Calculated properties

Calculations on ScZn4Mg11S16 [I4/mmm, no. 139] with r2SCAN yield a volume per atom of 17 Å3/atom.
With r2SCAN, we obtain for Al7Y2NaC7 [P-3m1, no. 164] a volume per atom of 13 Å3/atom.
With r2SCAN+rVV10, we obtain for AlIrSr2 [R3m, no. 160] a volume per atom of 33 Å3/atom.
Calculations on FeScGe [Pnma, no. 62] with r2SCAN yield a volume per atom of 16 Å3/atom.
Calculations on Ac3Ge2C12 [P-3m1] with r2SCAN+D4 yield a volume per atom of 15 Å3/atom.
With r2SCAN, we obtain for Ru2AlSi [Fm-3m] a volume per atom of 13 Å3/atom.
With r2SCAN, we obtain for Y11N13 [P4/mmm, no. 123] a volume per atom of 15 Å3/atom.
Calculations on CaAs2O6 [P-31m, no. 162] with HSE06 yield a volume per atom of 11 Å3/atom.
With r2SCAN+rVV10, we obtain for LiBiSe2 [R-3m] a volume per atom of 24 Å3/atom.
With r2SCAN, we obtain for Sm3Si2B12 [Cmmm, no. 65] a volume per atom of 12 Å3/atom.
Calculations on PbYGe2 [Cmcm, no. 63] with LDA yield a volume per atom of 22 Å3/atom.
Calculations on ThYLa2N4 [R-3m, no. 166] with r2SCAN yield a volume per atom of 17 Å3/atom.
With r2SCAN, we obtain for Ga2Pt4Cr [Pnma, no. 62] a volume per atom of 15 Å3/atom.
With r2SCAN+rVV10, we obtain for cesium monosilicide [I4_1/acd, no. 142] a volume per atom of 37 Å3/atom. As measured, CsSi (P-43n) has a volume of 38.53 Å³/atom (293 K, diffraction).
Calculations on Pt2OsSb2As2Te2 [Pbca, no. 61] with r2SCAN+rVV10 yield a volume per atom of 21 Å3/atom.
Calculations on AlZn3Cd2Rh3Ni2 [I4mm, no. 107] with r2SCAN yield a volume per atom of 14 Å3/atom.
Calculations on indium [Pm-3n, no. 223] with r2SCAN+rVV10 yield a volume per atom of 26 Å3/atom. In experiments on In (I4/mmm), the volume is 26.14 Å³/atom (diffraction).
Calculations on SnSc3 [P6_3/mmc, no. 194] with r2SCAN yield a volume per atom of 23 Å3/atom.
With r2SCAN, we obtain for Hf6Ni16Ge7 [Fm-3m] a volume per atom of 13 Å3/atom.
With r2SCAN+rVV10, we obtain for scandium monosulfide [P6_3/mmc, no. 194] a volume per atom of 18 Å3/atom. In experiments on ScS (Fm-3m), the volume is 17.23 Å³/atom (diffraction).
With r2SCAN, we obtain for Li2Mg2Te3 [Cmcm] a volume per atom of 31 Å3/atom.
Calculations on Pd8S [R-3m, no. 166] with r2SCAN yield a volume per atom of 16 Å3/atom.
With r2SCAN, we obtain for Mg16TeSe12S3 [P6_3/mmc, no. 194] a volume per atom of 20 Å3/atom.
Calculations on Al7Cu16Nd6 [Fm-3m, no. 225] with r2SCAN yield a volume per atom of 17 Å3/atom.
With r2SCAN+rVV10, we obtain for Al2SrTe4 [Fddd, no. 70] a volume per atom of 33 Å3/atom.
With r2SCAN+rVV10, we obtain for Li3BiMg2O6 [C2/m] a volume per atom of 10 Å3/atom.
With r2SCAN, we obtain for Au5NiCa6 [P4/mmm, no. 123] a volume per atom of 23 Å3/atom.
Calculations on GaIn3N4 [Pmn2_1, no. 31] with r2SCAN+rVV10 yield a volume per atom of 14 Å3/atom.
With r2SCAN+rVV10, we obtain for RhGa7O11F2 [C2/m, no. 12] a volume per atom of 11 Å3/atom.
Calculations on La3Sr2BaTe6 [P-4m2, no. 115] with PBEsol yield a volume per atom of 35 Å3/atom.
Calculations on Pd4Be3Si [Im-3m] with r2SCAN yield a volume per atom of 12 Å3/atom.
With PBEsol, we obtain for ZnCuThBaSi2 [P3m1, no. 156] a volume per atom of 22 Å3/atom.